HSE06+TS (on r2SCAN+D3's structures) predicts that SOF2 (thionyl fluoride) (space group P21, #4) (scheme: MBD, parts: molecules) has an E_latt (HSE06+TS) of 27.8 kJ/mol. DFT (r2SCAN) predicts that the (11-20) surface of Sr3(AsO4)2 (space group R-3m) has a surface energy of 0.78 J m⁻². B3LYP predicts that ZnCN2 (zinc cyanamide) (space group I-4m2, #119) has a calculated band gap of 4.52 eV. Experimentally, ZnCN2 (I-42d) has a band gap of 4.32 eV (indirect gap). DFT (r2SCAN) predicts that the (102) facet of TaWSi4 (space group P4/mmm, #123) has a surface energy of 2.34 J m⁻². Boltzmann equation in PET-MAD, on a structure that the potential relaxed and DFT didn't gives GeO2 (germania) (space group C2/m, #12) (temperature: 300) a Tr(κL)/3 at 300 K (BTE, ML interatomic potential) of 27.63 W/(m·K), a largest principal value of the lattice thermal conductivity tensor at 300 K (machine learning interatomic potential, phonon BTE) of 41.18 W/(m·K), a lattice thermal conductivity along the least conductive direction at 300 K (BTE, machine-learned potential) of 17.29 W/(m·K), a κph anisotropy ratio (max/min, 300 K, MLFF + BTE) of 2.38, an average isotopically pure lattice thermal conductivity at 300 K (BTE, machine-learning potential) of 28.91 W/(m·K) and a MLIP-BTE average phonon linewidth normalized by frequency at 300 K of 0.91 %. In experiments on GeO2 (P42/mnm), the thermal conductivity is 52.9 W/(m K) (film, 1100 nm, along c, 300 K, time-domain thermoreflectance). DFT (r2SCAN) gives AlTaO4 (aluminium tantalate) (space group Cmmm, #65) a shear modulus of 134 GPa and an E of 338 GPa. DFT (r2SCAN) predicts that the (111) facet of Sr6CaBi2F10 (space group Cmmm, #65) has a surface energy of 0.60 J m⁻². DFT (r2SCAN) predicts that the (10-11) facet of HfTa2As2Se (space group P-6m2, #187) has a surface energy of 1.70 J m⁻². DFT (r2SCAN) gives the (110) facet of Ta5GaSn2 (space group I4/mcm, #140) a surface energy of 1.90 J m⁻². DFT (r2SCAN) gives Cs4BaSr3As4O12 (space group R3, #146) an electronic dielectric permittivity εel (r2SCAN meta-GGA) of 2.89. r2SCAN+rVV10 gives HgZn2Be7Te10 (space group C2) a lattice thermal conductivity along the a axis at 300 K from the Boltzmann transport equation with r2SCAN of 6.11 W/(m·K), a b-axis κl at T = 300 K obtained by solving the BTE with the r²SCAN functional of 3.88 W/(m·K), a lattice thermal conductivity κL in the c direction at 300 K from the phonon BTE with the r2SCAN functional of 6.41 W/(m·K), a mean free path above which phonons carry half of the heat at 300 K (Boltzmann transport, r²SCAN) of 48.7 nm, a r2SCAN-BTE orientationally averaged lattice thermal conductivity at 300 K in the isotopically pure limit of 5.81 W/(m·K) and a relative weight of four-phonon processes in the scattering of heat-conducting phonons at 300 K (r2SCAN Boltzmann transport) of 13.2 %. Boltzmann equation in r2SCAN gives KHg2AlTe4 (space group C2221, #20) a mean relative phonon linewidth at 300 K (r2SCAN) of 8.2 %. r2SCAN+rVV10 predicts that Na3CaNb4O12 (space group Pm, #6) has an E_f of -2.89 eV/atom. r2SCAN+rVV10 gives Cs2BiSb (space group P212121) a net magnetic moment μ of 0.00 Bohr magnetons per atom. DFT (r2SCAN) predicts that ScGa3HO5 (space group C2/m, #12) (temperature: 300) has a maximum directional lattice thermal conductivity at 300 K from the Boltzmann transport equation with r2SCAN of 23.21 W/(m·K), a r2SCAN-BTE orientationally averaged lattice thermal conductivity at 300 K in the isotopically pure limit of 12.29 W/(m·K), a relative weight of four-phonon processes in the scattering of heat-conducting phonons at 300 K (r2SCAN Boltzmann transport) of 9.2 %, a mean free path above which phonons carry half of the heat at 300 K (Boltzmann transport, r²SCAN) of 49.3 nm, a lattice thermal conductivity along the a axis at 300 K from the Boltzmann transport equation with r2SCAN of 5.68 W/(m·K) and a b-axis κl at T = 300 K obtained by solving the BTE with the r²SCAN functional of 23.21 W/(m·K). DFT (r2SCAN) predicts that the (11-20) facet of InSn4 (space group P6/mmm, #191) has a surface energy of 0.42 J m⁻². r2SCAN+U predicts that BaNi2F6 (space group Pnma, #62) has an atomic volume of 13.9 Å^3/atom. DFT (r2SCAN) gives Co2Ni3As2 (space group Ibam, #72) a net magnetic moment μ of 0.00 Bohr magnetons per atom. DFT (r2SCAN) predicts that the (103) facet of ZnAl2SnSb4 (space group I-42m, #121) has a surface energy of 0.64 J m⁻². hybrid DFT (HSE06) predicts that B21O24N5 (space group C2, #5) has a calculated band gap of 6.43 eV. hybrid DFT (HSE06) predicts that MoSe2 (space group P31m) has a calculated band gap of 0.60 eV. As measured, MoSe2 (2H, P63/mmc) has a band gap of 1.1 eV (bulk, indirect). hybrid DFT (HSE06) gives KCuGeS3 (space group C2/c) a calculated band gap of 1.21 eV. r2SCAN+rVV10 gives InSbSe (space group Pnma, #62) a net magnetic moment μ of 0.00 Bohr magnetons per atom. DFT (r2SCAN) gives the (001) facet of CaBi2O4 (space group P-1, #2) a VBM depth below vacuum of 4.76 eV. hybrid DFT (HSE06) gives CuGaSi2P4 (space group I-4, #82) an E_f of -0.35 eV/atom. r2SCAN+U predicts that Rb4FeCrO8 (space group Pmn21) has an E_f of -1.74 eV/atom. DFT (r2SCAN) predicts that NaSr2C6S2 (space group R3m) has a calculated band gap of 0.00 eV. r2SCAN+rVV10 gives CsGe7P15 (space group R3m, #160) an E_f of -0.11 eV/atom. r2SCAN+rVV10 gives the (150) facet of YGe3 (space group Cmcm, #63) a surface energy of 1.15 J m⁻². hybrid DFT (HSE06) gives Si8BC8P (space group P3m1, #156) a hole Fermi surface complexity factor (HSE06) of 1.8, a mh* in the lightest direction (HSE06) of 0.49 m_e, a HSE06 minimum direct VB1–VB2 splitting near the VBM of 0.03 eV, an assured valence-band Fermi surface complexity factor Nv*K* from HSE06 of 1.8 and an assured m*_DOS,h (HSE06) of 1.07 m_e. Ziman's formula (on r2SCAN's electron-phonon coupling, with PBEsol's spin-orbit correction) predicts that AlB2-type tantalum diboride (space group P6/mmm, #191) (spin-orbit: if heavy) has a phonon-limited TCR at 300 K (r2SCAN, including any SOC correction) of 0.405 % per K. DFT (r2SCAN) gives the (11-20) facet of BaSrV2O6 (space group P63/mmc, #194) a surface energy of 0.84 J m⁻².